Fe3Pt2PdNi2 (No. 47); DFT-LDA (remark: doubtful: it includes the strain energy of another functional's geometry); formation energy from the elements -0.11 eV atom⁻¹
TiGa3 (No. 221); HSE03; density of electronic states g(E) within roughly 0.2 eV on either side of the Fermi level 0.514 states/eV per atom; average v_F 5.908 10⁵ m/s
ZrFeC2 (P4/nmm); r²SCAN (remark: doubtful: a missing or small moment may come from starting with too little spin, or none); density of electronic states g(E) within roughly 0.2 eV on either side of the Fermi level 0.373 states/eV per atom
Hf2NbSe2Te4 (No. 156), +1.5% biaxial strain parallel to (0001); r2SCAN+D3(BJ); ε_zz (z normal to the (0001) plane) -0.838 %
Li3AgH4Se4 (No. 3); GGA-PBEsol; atomic volume 17.8 Å3/atom
SrCaBi4O8 (Cm); rev-vdW-DF2; median of the energy distribution of optical transitions 5.733 eV
BaPtGe (No. 198), -2% biaxial strain parallel to (001); r²SCAN; theoretical band-gap energy 0.00 eV
TaMo (No. 227), using the WMo cell parameters; r²SCAN; theoretical band-gap energy 0.00 eV
Ti2PBi (No. 194); MS2; formation energy from the elements -0.78 eV atom⁻¹
Fe8Si (No. 139), moments aligned ferromagnetically; GGA-PBEsol; transverse sound velocity v_t of the polycrystalline aggregate 4.159 km/s; Debye temperature from elastic constants 630.9 K
Ag3POSe3 (No. 8); GGA-PBEsol; formation energy from the elements -0.32 eV atom⁻¹
Sn2Ta2O7 (C2/m); DFT-LDA; atomic volume 13.2 Å3/atom; vs expt.: Sn2Ta2O7 (Fd-3m): volume = 13.04 Å³/atom (diffraction)
Ag2CuAlTe4 (No. 82); PET-MAD-S 1.6 (machine-learned potential); Hill shear modulus 8.75 GPa; Young's modulus (Voigt–Reuss–Hill average) 24.77 GPa; C11 55.18 GPa; C12 46.10 GPa; C13 44.47 GPa; C33 56.10 GPa
Ti2Co4GeAl (P4/mmm); MACE-MPA-0 (machine-learned potential); lowest zone-center optical phonon frequency (negative if imaginary) 128.1 cm⁻¹
Li3In2 (No. 166), +1% biaxial strain in (0001), no Poisson relaxation; GGA-PBEsol; density of electronic states g(E) within roughly 0.2 eV on either side of the Fermi level 0.213 states/eV per atom; strain energy 0.838 meV atom⁻¹; mean in-plane stress σ_∥ (positive = tensile) 1.002 GPa
CaGa4O7 (C2/c), +0.8% uniaxial strain along [100]; MACE-MPA-0 (machine-learned potential); atomic volume 14.1 Å3/atom; vs expt.: unstrained CaGa4O7 (C2/c): volume = 13.36 Å³/atom (diffraction)
HfPt7 (No. 139); MACE-MPA-0 (machine-learned potential); lowest zone-center optical phonon frequency (negative if imaginary) 72.95 cm⁻¹
PtSn2Ta2S10 (P-3m1), on the lattice of PtSn2V2S10; HSE06+D3(BJ); density of electronic states g(E) within roughly 0.4 eV on either side of the Fermi level 0.185 states/eV per atom
SrTa4O11 (No. 182), +2% [1-100] uniaxial strain, lateral dimensions fixed; GGA-PBEsol; electron effective mass m* 2.03 m_0
CrPt4Cu3 (No. 139); MACE-MPA-0 (machine-learned potential); formation energy from the elements -0.20 eV atom⁻¹
Cu4Zn5 (No. 139); r²SCAN; unit cell dimension a 8.147 Å; c-axis lattice parameter 3.440 Å; ρ_calc 8.452 g/cm3; average distance from each atom to its closest neighbor 2.556 Å; smallest first-neighbour distance of zinc 2.552 Å; largest Zn–ligand distance in the first coordination shell 2.814 Å
MnPd4Au (No. 2); MACE-MPA-0 (machine-learned potential); Debye temperature from elastic constants 268.4 K
Mg4ZrTiFe2Rh8 (No. 139); r²SCAN (remark: doubtful: the average over energy may be far from the value at the Fermi level itself, and can even change the other way); density of electronic states g(E) within roughly 0.4 eV on either side of the Fermi level 0.262 states/eV per atom; DOS spin polarization near E_F 7.68 %
MgZn3O4 (Pm), -1.5% uniaxial strain along [001]; r²SCAN; theoretical lowest direct band-gap energy E_dir 1.790 eV; vs expt.: MgZn3O4 (alloy, P63mc): band gap = 3.83 eV (film, optical absorption)
Cs2N3Br (P4/mbm); HSEsol (remark: doubtful); m_h* (harmonic average over directions) 3.843 m_0
MgNi2Al (No. 194); r²SCAN; formation energy from the elements -0.30 eV atom⁻¹
TiHfIn (No. 129), using the ScHfIn cell parameters; r²SCAN; average distance from each atom to its closest neighbor 3.004 Å; Ti-site bond length averaged over the 9 nearest neighbours 3.101 Å
COSe (R3m); AFQMC; cohesive energy 4.625 eV atom⁻¹
Rh4CuAl3 (No. 166), +1% [1-100] uniaxial strain, lateral dimensions fixed; SG4; density of electronic states g(E) within roughly 0.2 eV on either side of the Fermi level 0.378 states/eV per atom
WMoRuNi (No. 25), uniaxial strain ∥ [010]: +0.8%; AM05; density of electronic states g(E) within roughly 0.2 eV on either side of the Fermi level 0.950 states/eV per atom; average v_F 3.500 10⁵ m/s; strain energy 1.057 meV atom⁻¹; uniaxial stress (tension positive) 3.085 GPa
Cu7Fe (No. 139); GGA-PBEsol; unit cell dimension a 5.055 Å; c-axis lattice parameter 7.187 Å; ρ_calc 9.053 g/cm3; average distance from each atom to its closest neighbor 2.527 Å
BaFe4O7 (No. 176), +2.25% [1-100] uniaxial strain, lateral dimensions fixed; r²SCAN (remark: not the ground state); highest spin magnetic moment among all atomic sites 4.108 μ_B; strain energy 4.198 meV atom⁻¹; uniaxial stress (tension positive) 4.337 GPa